First-principles data

formula; space group; method; atomic volume [Å³/atom]; measured
scandium indium selenide ScIn2Se4; R-3m; r²SCAN+rVV10; 27.4; -
inverse Heusler Fe2CoGa; -; r2SCAN meta-GGA; 11.7; Fe2CoGa (Fm-3m): volume = 11.99 Å³/atom (diffraction)